[r²SCAN] Ti2SSe3, free-standing 2D crystal: mean nearest-neighbour distance = 2.486 Å, thickness excluding van der Waals radii = 3.088 Å, length of lattice vector a = 3.522 Å, b = 6.102 Å, average Ti-site bond length (6 nearest neighbors) = 2.523 Å
[HSE06+D3(BJ)] TaO2 in R-3m: calculated E_gap = 0.00 eV; vs experimental value: TaO2 (P42/mnm): band gap 0.3 eV (film, spectroscopic ellipsometry)
[vdW-DF2] ZrIr2Si in Cmcm, -2.25% biaxial strain in the (010) plane: N(E) within ~0.2 eV of E_F = 0.564 states/eV per atom
[WC] scandium antimonide (ScSb) in Pm-3m, No. 221: average volume per atom = 22.8 Å^3/atom; vs experimental value: ScSb (Fm-3m): volume 24.87 Å³/atom (diffraction)
[r²SCAN] copper antimonide (Cu3Sb) in Pm-3m, No. 221: compression modulus = 120 GPa
[PET-OMAD-S (machine-learned potential)] Pd2Ge3 in P63/mmc: frequency of the lowest Γ-point optical mode (negative values denote imaginary frequencies) = 42.00 cm-1
[N12] magnesium lead tin sulfide (MgPb3SnS5) in R3m, No. 160: average volume per atom = 23.8 Å^3/atom
[r²SCAN] Sn6GeSi3 in R3m, +3% biaxial strain in the (0001) plane: relative change in the (0001) interplanar spacing = -1.310 %